First-principles data

Calculations on rhombohedral AlGaAsSb (R3m) with GGA-PBEsol yield a B0 of 58 GPa.
With AFQMC, we obtain for ZnTe (zinc telluride) a B0 of 51 GPa. Experimentally, it has a bulk modulus of 51 GPa.
Calculations on MgGeN2 (Cm) with SevenNet-l3i5+D3(BJ) (machine-learned potential) yield a B0 of 152 GPa.
Calculations on orthorhombic CaLaPt (Cmcm) with SevenNet-l3i5 (machine-learned potential) yield a B0 of 39 GPa.
Calculations on In6P5N (C222) with GGA-PBEsol yield a B0 of 74 GPa.
Calculations on hexagonal TiAuIn (P63/mmc) with HSE06 hybrid DFT yield a B0 of 127 GPa.
Calculations on monoclinic KInSTe (Cc) with MACE-MPA-0 (machine-learned potential) yield a B0 of 20 GPa.
Calculations on hexagonal YCuGe (P63mc) with HSE06 hybrid DFT yield a B0 of 85 GPa.
With PET-OMAD-S (machine-learned potential), we obtain for BaScAuTe3 (P21/m) a B0 of 40 GPa.
Calculations on tetragonal CsLiO (P4/nmm) with PET-OMat-S (machine-learned potential) yield a B0 of 13 GPa.
Calculations on rhombohedral ordered In0.5Ga0.5S (R3m) with DFT-LDA yield a B0 of 38 GPa.
Calculations on AgGeNO (Pmmn) with HSE06 hybrid DFT (remark: doubtful: it relaxed to a cell whose proportions differ from the given one's by over 8%) yield a B0 of 115 GPa.
Calculations on hexagonal Mo4ZnGeC2 (P-6m2) with GGA-PBEsol yield a B0 of 213 GPa.
Calculations on rhombohedral KLuIn2Br6 (R3) with GGA-PBEsol yield a B0 of 14 GPa.
With GGA-PBEsol, we obtain for rhombohedral Hf2TaV3N6 (R32) a B0 of 311 GPa.
Calculations on cubic LaAg5 (F-43m) with MACE-MPA-0 (machine-learned potential) yield a B0 of 70 GPa.